formula & space group & system & method & remark & result & measured \\
\hline
ZrWSe$_{4}$ & No. 1 & - & r²SCAN+rVV10 & - & E$_{form}$ -0.98 eV atom⁻¹ & - \\
Ta$_{6}$Mo$_{12}$Ga$_{5}$AlB$_{24}$ & No. 25 & - & DFT (r2SCAN) & - & E$_{form}$ -0.54 eV atom⁻¹ & - \\
Ti$_{4}$Co$_{3}$Pd$_{9}$ & No. 164 & (0001) face & DFT (r2SCAN) & - & E$_{surf}$ 1.68 J m-2 & - \\
LaMn2PN & Cmcm & - & DFT (r2SCAN) & - & bulk modulus 108 GPa & - \\
InSbO3 & R-3 & - & r²SCAN+rVV10 & - & theoretical density 5.68 g/cm3; energy relative to competing phases 59 meV per atom; E$_{coh}$ 4.42 eV atom⁻¹ & - \\
VO2(M2) & C2/m & - & r²SCAN+U & the magnetic order is undecided & maximum local moment m$_{max}$ 0.85 μ_B; saturation magnetisation μ_0M_s 0.39 T; energy by which FM order is favored over the best competing order 0.0 meV per magnetic atom & - \\
In$_{2}$SiO$_{5}$ & No. 57 & - & DFT (r2SCAN) & - & E$_{form}$ -2.21 eV atom⁻¹ & - \\
Al$_{2}$IrO$_{6}$ & No. 162 & - & DFT (r2SCAN) & - & magnetization M 0.00 μ_B/atom & - \\
Ta$_{3}$P & No. 86 & (110) face & DFT (r2SCAN) & - & workfunction 3.49 eV & - \\
Ti5VCrBi & Amm2 & - & DFT (r2SCAN) & - & magnetization M 0.10 μ_B/atom & - \\
Mg$_{5}$Be$_{7}$As$_{8}$ & No. 12 & - & r²SCAN+rVV10 & - & bulk modulus 79 GPa & - \\
potassium aurate(III) & No. 14 & - & DFT (r2SCAN) & - & magnetization M 0.00 μ_B/atom & - \\
ErHfZnSi$_{2}$ & No. 127 & - & DFT (r2SCAN) & - & theoretical density 8.68 g/cm3; energy relative to competing phases 111 meV per atom; N(E$_{F}$) 0.21 per eV per atom & - \\
Sc$_{3}$B$_{4}$C & No. 12 & (112) face & DFT (r2SCAN) & - & E$_{surf}$ 2.28 J m-2 & - \\
V$_{5}$Tc$_{5}$O$_{24}$ & No. 5 & - & hybrid DFT (HSE06) & - & E$_{form}$ -1.95 eV atom⁻¹ & - \\
Li$_{2}$MnGa & No. 216 & - & DFT (r2SCAN) & - & theoretical density 3.85 g/cm3; E$_{coh}$ 2.52 eV atom⁻¹; N(E$_{F}$) 0.166 per eV per atom & - \\
V4AlC4 & I4/m & (100) surface & DFT (PBEsol) & - & E$_{surf}$ 2.12 J m-2 & - \\
Ni$_{2}$ScNbO$_{6}$ & No. 4 & - & r²SCAN+U & - & maximum local moment m$_{max}$ 1.66 μ_B; saturation magnetisation μ_0M_s 0.00 T; energy by which FM order is favored over the best competing order -82 meV per magnetic atom & - \\
NbCoGe & No. 129 & - & DFT (PBEsol) & - & shear modulus of elasticity 98 GPa; tensile modulus 255 GPa & - \\
CaNiPd$_{2}$ & No. 123 & (221) face & DFT (PBEsol) & - & workfunction 3.52 eV & - \\
Rh$_{2}$OS$_{2}$ & No. 11 & - & r²SCAN+rVV10 & - & E$_{form}$ -0.62 eV atom⁻¹ & - \\
CuZnV$_{2}$O$_{6}$ & No. 1 & - & r²SCAN+U & - & calculated bandgap 0.33 eV & - \\
yttrium selenide fluoride & No. 166 & - & the learned potential PET-MAD, at its own relaxed structure and not DFT's & - & volume V after geometry optimisation with a machine-learned force field 21.23 Å³ per atom; formation energy from a machine learning potential at its own optimized geometries -3.197 eV atom⁻¹; MLIP energy above competing phases (MLIP-relaxed structures) 34 meV per atom & YSeF (Pnma): volume = 21.28 Å³/atom (diffraction) \\
HgGeMoBr$_{6}$ & No. 12 & - & r²SCAN+rVV10 & - & E$_{form}$ -0.62 eV atom⁻¹ & - \\
Y$_{3}$WN$_{5}$ & No. 62 & - & DFT (r2SCAN) & - & theoretical density 6.27 g/cm3; energy relative to competing phases 1 meV per atom; E$_{coh}$ 6.47 eV atom⁻¹ & - \\
SrYGaTe4 & Pnma & - & DFT (r2SCAN) & - & volume per atom 36.5 Å³ per atom & - \\
Ruddlesden-Popper Sr2TiO4 & I4/mmm & - & DFT (r2SCAN) & - & bulk modulus 139 GPa & - \\
vanadium(II) oxide & No. 131 & - & r²SCAN+U & - & volume per atom 12.1 Å³ per atom & VO (Fm-3m): volume = 8.57 Å³/atom (diffraction) \\
SiB$_{5}$C & No. 8 & - & r²SCANh & - & magnetization M 0.00 μ_B/atom & - \\
molybdenum sesquioxide & No. 167 & - & r²SCAN+U & - & maximum local moment m$_{max}$ 1.71 μ_B; saturation magnetisation μ_0M_s 0.00 T; energy by which FM order is favored over the best competing order -309 meV per magnetic atom & - \\
SrAu4S3 & C2/m & - & DFT (r2SCAN) & - & calculated minimum direct band gap 2.15 eV & - \\
magnesium thiochromite & No. 12 & - & r²SCAN+rVV10 & - & E$_{form}$ -1.23 eV atom⁻¹ & - \\